CuS (copper(II) sulphide) [#156]
functional: GGA-PBEsol
V/N: 17 Å³/atom
measured: CuS (P63/mmc): volume 17.01 Å³/atom (diffraction)

B₇N₃P₃As [#44], +0.8% uniaxial strain along [001]
functional: GFN1-xTB (tight binding)
V/N: 9 Å³/atom

SnSi₂ [#53], +3% uniaxial strain along [010]
functional: r²SCAN
V/N: 24 Å³/atom

FeTa₄P [#124], -2.4% biaxial strain in the (001) plane
functional: SevenNet-l3i5 (machine-learned potential)
V/N: 16 Å³/atom

HfBa₂OS₃ [#71]
functional: vdW-DF-cx
V/N: 24 Å³/atom

Ga₃NiSc₃Ge₂ [#189]
functional: DFT-LDA
V/N: 16 Å³/atom

PbZn3S4 [R3m]
functional: PET-OMAD-S (machine-learned potential)
V/N: 22 Å³/atom

TiHf₂SiC₄ [#156], P3m1 order with 10% unlike pairs
functional: GGA-PBEsol
V/N: 14 Å³/atom

V₅Zr [#65]
functional: GGA-PBEsol
V/N: 14 Å³/atom

CdCrSi4O10 [P4/ncc]
functional: HISS
V/N: 13 Å³/atom

PbNb6S16 [Amm2], at 2 GPa
functional: GFN1-xTB (tight binding)
remark: doubtful: it relaxed to a cell whose proportions differ from the given one's by over 8%
V/N: 19 Å³/atom

C₈H₆Br₂N₂ [#29]
functional: HSE06+D3
V/N: 12 Å³/atom

CuSnBaSe₃ [#11], -2% biaxial strain in the (010) plane
functional: GGA-PBEsol
V/N: 26 Å³/atom

Sn₃S [#25]
functional: r²SCAN
V/N: 27 Å³/atom

LaIrBiO6 [P-31c]
functional: r²SCAN
V/N: 15 Å³/atom

TiSi (titanium monosilicide) [#221]
functional: DFT-LDA
V/N: 14 Å³/atom